First-principles data

## Mg3ZnO4 in P3m1
LDA results
calculated band gap: 2.1 eV

## α-titanium
r²SCAN results
density of states within about 0.2 eV of the Fermi level: 0.934 states/eV per atom
mean Fermi velocity: 3.111 10⁵ m/s
Drude plasma energy (mean over directions): 3.917 eV
Drude plasma energy (in the basal plane): 3.852 eV
Drude plasma energy (along c): 4.045 eV
resistivity times mean free path, ρλ (mean over directions): 12.01 10⁻¹⁶ Ω m²
measured: plasma energy 2.52 eV (Drude fit by eye to infrared optical constants)

## SrCaNH in R3m
PBEsol results
remark: without LO-TO splitting
highest zone-center phonon frequency: 726 cm-1

## MnIr$_3$ in P4/mmm, +1.5% biaxial strain parallel to (110)
PBEsol results
remark: not the ground state
strain normal to the (110) plane: -0.683 %

## Zr$_2$FeZn$_3$ in R$\bar{3}$m
PBEsol results
lattice constant a: 5.069 Å
lattice constant c: 12.48 Å
density: 7.794 g/cm³
mean distance to the nearest neighbour: 2.672 Å

## CsO4Br in F-43m
PBEsol results
remark: doubtful
hole mass (harmonic mean over directions): 2.865 m_e

## CrHfAs2 in P-3m1, -1% biaxial strain in the (0001) plane
HSEsol results
density of states within about 0.4 eV of the Fermi level: 0.311 states/eV per atom
largest spin moment on one atom: 3.275 μB
energy relative to the unstrained cell: 2.120 meV/atom
mean in-plane stress, positive in tension: -1.967 GPa

## LiYCu$_4$ in F$\bar{4}$3m
HSE06 results
lowest optical phonon at the zone centre (negative if imaginary): 116.0 cm⁻¹

## ScAsO3 in R3m
PBEsol results
mean electronic relative permittivity: 4.084
long-wavelength refractive index (mean over directions): 2.021
birefringence (extraordinary less ordinary index): -0.138

## molybdenum monoboride in I4$_1$/amd, -0.8% biaxial strain parallel to (100)
PBEsol results
volume: 10 Å³/atom
measured: unstrained MoB (I41/amd): volume 10.23 Å³/atom (diffraction)

## lithium orthothiophosphate in I$\bar{4}$2m
PET-OMAD-S (machine-learned potential) results
formation energy: -1.0 eV/atom

## ZnIn$_2$SnO$_6$ in R3, -1.2% uniaxial strain parallel to [0001]
r2SCAN+rVV10 results
energy relative to the unstrained cell: 0.930 meV/atom
uniaxial stress, positive in tension: -2.061 GPa

## BaCaZn2Ge2 in P-3m1
PBEsol results
density of states within about 0.2 eV of the Fermi level: 0.199 states/eV per atom

## PdPbF$_6$ in R$\bar{3}$, -1% biaxial strain parallel to (0001)
HSE12s+SOC results
remark: doubtful: it relaxed to a cell whose proportions differ from the given one's by over 8%
calculated band gap: 3.6 eV

## 2H-silicon carbide in P6$_3$mc, [1$\bar{1}$00] axis strained by +1.6%, remaining dimensions unchanged
r²SCAN results
calculated smallest direct gap: 4.342 eV
measured: unstrained SiC (cubic, F-43m): smallest direct gap 6.0 eV (300 K)

## Ba$_2$Au$_2$In in Immm
HSE06 results
formation energy: -0.6 eV/atom

## Li$_2$InGaSe$_4$ in I$\bar{4}$
r2SCAN+D3(BJ) results
static dielectric constant: 8

## KNaBa$_2$Br$_6$ in R3
HSE06+BSE results
binding energy of the lowest direct exciton: 0.742 eV
energy of the lowest bright exciton: 4.945 eV
refractive index at 589 nm with excitons: 1.827

## SnSi4C5 in R3m
PET-OMat-S+D3(BJ) (machine-learned potential) results
elastic constant C44: 139.1 GPa
Poisson's ratio (Hill average): 0.174
Vickers hardness (empirical estimate): 23.70 GPa
longitudinal speed of sound in a polycrystal: 9.657 km/s
transverse speed of sound in a polycrystal: 6.066 km/s
elastic Debye temperature: 885.2 K

## ordered Mg$_{0.5}$Zn$_{0.5}$S in R3m, -1.5% biaxial strain parallel to (0001)
PBEsol results
calculated band gap: 2.4 eV

## YZr$_2$Ni$_2$ in I4/mmm, constrained to the YTa$_2$Ni$_2$ lattice
N12 results
density of states within about 0.2 eV of the Fermi level: 1.361 states/eV per atom

## HgMg$_3$Se$_3$Te in P3m1
PET-OMat-S (machine-learned potential) results
remark: without LO-TO splitting
highest zone-center phonon frequency: 277 cm-1

## Zr$_2$WIn in P4/mmm
HSE06 results
density of states within about 0.2 eV of the Fermi level: 0.415 states/eV per atom
mean Fermi velocity: 5.218 10⁵ m/s
shear modulus (Hill average): 52.92 GPa
Young's modulus (Hill average): 140.0 GPa
elastic constant C11: 223.3 GPa
elastic constant C12: 100.4 GPa

## Fe$_5$Ga in C2/m, +2.4% uniaxial strain parallel to [010]
PBEsol+SOC results
net magnetic moment: 1.9 μB/atom